DFT results

DFT (PBE) run on N4PSc5 in I4/m, (001) in-plane biaxial strain of +0.75% finished: volume = 13.1 Å³/atom
DFT (PBE) run on GaIn3S4 in I422, at a pressure of 0.5 GPa (remark: doubtful: the gap is so narrow that the bands may be inverted) finished: hole mass (harmonic mean over directions) = 0.474 m_e
DFT (r2SCAN) run on MoVS4, sheet, +1% uniaxial strain in its plane, at right angles to a shortest lattice vector finished: work function = 6.13 eV
DFT (r2SCAN) run on zinc-blende HgSe in F-43m finished: bulk modulus = 50 GPa [lab value: bulk modulus = 51.7 GPa (zincblende)]
DFT (PBE) run on AgCo2Pd in P-6m2, -0.8% axial strain in the [1-100] direction finished: lattice constant a = 2.686 Å, lattice constant c = 26.57 Å, density = 9.905 g/cm³, mean distance to the nearest neighbour = 2.654 Å, shortest distance from Pd to its first shell of neighbours = 2.626 Å, longest distance from Pd to its first shell of neighbours = 2.710 Å
DFT (r2SCAN) run on As2STe2, sheet (remark: doubtful) finished: ionization potential = 6.10 eV
DFT (PBE) run on AlN2Y in R-3m finished: bulk modulus = 186 GPa
r2SCAN+D3(BJ) run on demicheleite-(Cl) (BiClS) finished: lattice constant a = 7.808 Å, lattice constant b = 3.989 Å, lattice constant c = 9.919 Å, density = 5.945 g/cm³, mean distance to the nearest neighbour = 2.712 Å, shortest distance from S to its first shell of neighbours = 2.614 Å [lab value: a = 7.75, b = 3.994, c = 9.976 Å (powder X-ray diffraction, on the paper's own axes), density = 6.04 g/cm³ (298 K, X-ray)]
DFT (PBEsol) run on GaInSe4Tl2 in P2/m, (001) in-plane biaxial strain of +1% finished: theoretical band gap = 0.00 eV
rev-vdW-DF2 run on C2Ge2PbSi3 in P3m1 finished: lattice constant a = 3.117 Å, lattice constant c = 31.44 Å, density = 5.785 g/cm³, mean distance to the nearest neighbour = 2.242 Å
PET-OMAD-S (machine-learned potential) run on Co3NiSi8 in Pmmm, (001) in-plane biaxial strain of +1% finished: energy relative to the unstrained cell = 2.534 meV/atom, mean in-plane stress, positive in tension = 3.147 GPa
PET-OMat-S (machine-learned potential) run on AlMg in R-3m, -3% axial strain in the [1-100] direction finished: lowest optical phonon at the zone centre (negative if imaginary) = 139.5 cm⁻¹